Computed values

DFT-HSE06 gives AgBe3AlO5 (R-3m) a theoretical bandgap energy of 3.17 eV.
r2SCAN+rVV10 gives (OF2)(SF6) (P2_1) a theoretical bandgap energy of 4.02 eV.
DFT-HSE06 predicts that KAl2GeAs (P2_1/c) has a theoretical bandgap energy of 0.98 eV.
r2SCAN+D4 gives Pt7Te6 (R-3m) a theoretical bandgap energy of 0.00 eV.
DFT-r2SCAN gives Ru2Si (I4/mmm) a theoretical bandgap energy of 0.00 eV.
Experiment gives SrLaCuS3 (alloy, Pnma) a band gap of 1.86 eV (diffuse reflectance). DFT-HSE06 predicts that SrLaCuS3 (Pnma) has a theoretical bandgap energy of 2.03 eV.
r2SCANh gives AlNbO4 (I4_1md) a theoretical bandgap energy of 3.50 eV.
DFT-HSE06 gives CdGa3SnP5 (P1) a theoretical bandgap energy of 1.99 eV.
DFT-r2SCAN predicts that Sc2Ti5Ge2N10 (P-3m1) has a theoretical bandgap energy of 0.00 eV.
DFT-HSE06 predicts that HgGe5Si2SbAs (C2) has a theoretical bandgap energy of 1.09 eV.
DFT-HSE06 gives BaS9 (P1) a theoretical bandgap energy of 2.73 eV.
DFT-HSE06 predicts that pyrite-type MnSe2 has a theoretical bandgap energy of 1.61 eV.